Calculated properties

DFT-r2SCAN run on Pt4Si4Ti3 (space group No. 12), Ga incorporated on the Si sublattice (next to 6 Pt and 3 Ti), 1 in every 12 substituted finished: lattice parameter a = 7.831 Å, cell length b = 12.66 Å, unit cell dimension c = 3.893 Å, mean distance between the dopant and its 9 nearest neighbours = 2.638 Å, relative variation of the volume per atom = 0.568 %
DFT-r2SCAN run on C3Ge5Si5Sn3 (space group No. 6) finished: lattice parameter a = 6.589 Å, cell length b = 3.758 Å, unit cell dimension c = 12.57 Å
DFT-PBEsol run on Mn2SiY (space group No. 160) finished: lattice parameter a = 3.845 Å, unit cell dimension c = 15.14 Å
DFT-r2SCAN run on Al4La2Pd3Pt (space group No. 115), Ni incorporated on the Al sublattice (site 2 of 3), 1 in every 16 substituted finished: lattice parameter a = 4.372 Å, unit cell dimension c = 10.23 Å, mean distance between the dopant and its 4 nearest neighbours = 2.567 Å, relative variation of the volume per atom = -0.666 %
DFT-r2SCAN run on AlCaGaZn2 (space group No. 119) finished: lattice parameter a = 4.092 Å, unit cell dimension c = 11.21 Å, D_calc = 4.731 g/cc, average nearest-neighbor distance ⟨d_NN⟩ = 2.641 Å, minimum atomic pair distance r_min = 2.448 Å
DFT-r2SCAN run on MgCdZn2Se4 (space group Pmm2), Hg substituting for Mg, 1 in 4 finished: lattice parameter a = 4.126 Å, cell length b = 4.130 Å, unit cell dimension c = 11.84 Å, mean distance between the dopant and its 4 nearest neighbours = 2.658 Å, relative variation of the volume per atom = 0.720 %
DFT-r2SCAN run on AlCu2Ti (space group No. 225), Nb incorporated on the Ti sublattice, 1 in every 8 substituted finished: lattice parameter a = 5.992 Å, mean distance between the dopant and its 8 nearest neighbours = 2.642 Å, relative variation of the volume per atom = 0.543 %
DFT-r2SCAN run on OP3S4Sc8 (space group No. 166), Te incorporated on the S sublattice (site 1 of 2), 1 in every 8 substituted finished: lattice parameter a = 7.351 Å, unit cell dimension c = 18.22 Å, mean distance between the dopant and its 6 nearest neighbours = 2.907 Å, relative variation of the volume per atom = 2.510 %
DFT-r2SCAN run on Ag2MgSSe3Si (space group No. 8), Au incorporated on the Ag sublattice, 1 in every 8 substituted finished: lattice parameter a = 8.000 Å, cell length b = 8.090 Å, unit cell dimension c = 7.182 Å, relative variation of the volume per atom = -0.104 %
DFT-r2SCAN run on AlCoNiRh (space group No. 119) finished: lattice parameter a = 3.747 Å, unit cell dimension c = 6.987 Å
DFT-r2SCAN run on Ge2PbSr2 (space group No. 65) finished: lattice parameter a = 4.040 Å, cell length b = 15.39 Å, unit cell dimension c = 4.668 Å, D_calc = 6.038 g/cc, average nearest-neighbor distance ⟨d_NN⟩ = 2.934 Å, minimum atomic pair distance r_min = 2.508 Å [observed: a = 4.024, b = 15.423, c = 4.633 Å (single crystal, single-crystal XRD, on the paper's own axes)]
DFT-r2SCAN run on ordered Hg0.4Zn0.6Te (space group No. 8) finished: lattice parameter a = 7.701 Å, cell length b = 4.446 Å, unit cell dimension c = 18.42 Å
DFT-r2SCAN run on IrMoTiZr (space group No. 216) finished: lattice parameter a = 6.411 Å
DFT-PBEsol run on Cr2Ti3Hf2N7 (space group R3m) finished: lattice parameter a = 3.044 Å, unit cell dimension c = 50.51 Å
DFT-r2SCAN run on Au6CrIn (space group No. 123), Co incorporated on the Cr sublattice, 1 in every 4 substituted (remark: not the ground state) finished: lattice parameter a = 4.180 Å, unit cell dimension c = 8.087 Å, mean distance between the dopant and its 12 nearest neighbours = 2.874 Å, relative variation of the volume per atom = -0.514 %
DFT-r2SCAN run on CaPd3Bi (space group Imma) finished: lattice parameter a = 5.563 Å, cell length b = 7.883 Å, unit cell dimension c = 9.340 Å